{"compound": "Ti₇Te", "space_group": "Fm3̄m", "system": "at 12 GPa", "method": "BEEF-vdW", "density of states within about 0.2 eV of the Fermi level [states/eV per atom]": 1.257}
{"compound": "Ni₂S₃", "space_group": "R3̄", "system": "using the Ni₂Se₃ cell parameters", "method": "HSE06 hybrid DFT", "density of states within about 0.2 eV of the Fermi level [states/eV per atom]": 0.470}
{"compound": "C₆HBr₂N₃O₆", "space_group": "C2", "system": "at 1.5 GPa", "method": "r2SCAN+rVV10", "calculated band gap [eV]": 2.51}
{"compound": "Cs₂SnF₆", "space_group": "Fm3̄m", "method": "DFT-LDA", "bulk modulus [GPa]": 23}
{"compound": "Ca₃Ta₂O₃S₄", "space_group": "P6₃", "method": "r2SCAN meta-GGA", "formation energy [eV per atom]": -2.35}
{"compound": "Pt₂Ni₂CuRu₃", "space_group": "I4mm", "method": "r2SCAN meta-GGA", "density of states within about 0.2 eV of the Fermi level [states/eV per atom]": 1.416}
{"compound": "Fe6GaTl", "space_group": "P4/mmm", "system": "+1.5% biaxial strain in the (001) plane", "method": "DFT-LDA", "volume [Å³ per atom]": 12.2}
{"compound": "Au₃Ag₄Co₂In₃", "space_group": "P3m1", "method": "r2SCAN meta-GGA", "formation energy [eV per atom]": 0.13}
{"compound": "orthorhombic PbO", "system": "+2% uniaxial strain parallel to [010]", "method": "HSE06 hybrid DFT", "calculated smallest direct gap [eV]": 3.281, "median energy of the optical transitions [eV]": 6.192, "experimental value": "unstrained PbO (P4/nmm): smallest direct gap = 2.84 eV (300 K, optical absorption)"}
{"compound": "PbMg2As2O8", "space_group": "R-3", "system": "on the lattice of BaMg2As2O8", "method": "HSE06 hybrid DFT", "calculated band gap [eV]": 4.84}
{"compound": "FeS₂I", "space_group": "C2/m", "system": "biaxially strained by +1.5% in the (001) plane", "method": "GGA-PBEsol", "magnetic moment [μB per atom]": 0.00}
{"compound": "TiFeNi₂", "space_group": "I4/mmm", "method": "GGA-PBEsol", "volume [Å³ per atom]": 11.5}